Calculated properties

Hg2Ge2PAs3 (C2), -0.5% biaxial strain in the (001) plane | DFT (PBEsol) | ΔE vs. the undeformed cell: 0.517 meV/atom | average in-plane stress (σxx + σyy)/2 (tensile > 0): -0.614 GPa
hexagonal MoIr₂ (P6/mmm) | DFT-LDA (remark: doubtful: it includes the strain energy of another functional's geometry) | formation energy from the elements: -0.05 eV/atom
triclinic TeSe₃O (P1), +1.5% (001) biaxial strain | TASK | harmonic mean of the directional hole effective masses: 0.814 m_e
monoclinic Ca₅Pt₄ (C2/m) | r2SCAN-L (remark: doubtful: it includes the strain energy of another functional's geometry) | formation energy from the elements: -0.91 eV/atom
trigonal InGa₂Al₃As₆ (P3m1) | PET-OMat-S (machine-learned potential) | modulus of rigidity (Hill average): 35.25 GPa | Young's modulus (Voigt–Reuss–Hill average): 88.59 GPa | elastic stiffness constant C11: 110.6 GPa | elastic stiffness constant C12: 40.72 GPa | elastic stiffness constant C13: 28.89 GPa | elastic stiffness constant C33: 128.2 GPa
Ru2CoAgAl6 (Amm2) | PET-OMAD-S (machine-learned potential) | mean atomic volume: 13.7 Å³ per atom
tetragonal URh₂Ge₂ (I4/mmm), +0.8% axial strain in the [100] direction | OFR2 | electronic DOS in a window of about ±0.4 eV centered on the Fermi energy: 0.879 states/eV per atom | max. atomic spin moment ms: 2.282 μB
CrPd5Cu2 (I4/mmm) | HSE06 hybrid DFT (remark: not the ground state; doubtful: the cell isn't fully relaxed) | calculated band gap: 0.00 eV
orthorhombic Ag₂FeSnS₄ (Fmm2) | PET-OMat-S (machine-learned potential) | mean atomic volume: 23.1 Å³ per atom [measured: Ag2FeSnS4 (I-42m): volume = 22.57 Å³/atom (diffraction)]
Ni4Ag5Cu (P4/mmm) | DFT (PBEsol) | mean atomic volume: 13.6 Å³ per atom
orthorhombic Ga₂BN₃ (Imm2), under an applied pressure of 2.5 GPa | r2SCAN meta-GGA | harmonic mean of the directional hole effective masses: 0.487 m_e
orthorhombic Ca₂CoZn₂ (Immm) | PET-OMat-S (machine-learned potential) | bulk modulus K: 45 GPa
GeSi4 (I41/amd) | r2SCAN meta-GGA | bulk modulus K: 92 GPa
orthorhombic MgCd₂ZnO₄ (Pmm2) | r2SCAN+D3(BJ) | calculated band gap: 0.44 eV
hexagonal Rb₂NaBi (P6₃/mmc) | r2SCAN meta-GGA | CBM effective mass: 0.10 m_e
InN | DFT (PBEsol) (remark: without LO-TO splitting) | highest Γ-point phonon frequency: 561 cm-1 [measured: InN (F-43m): highest zone-centre phonon = 457 cm⁻¹ (film, Raman scattering)]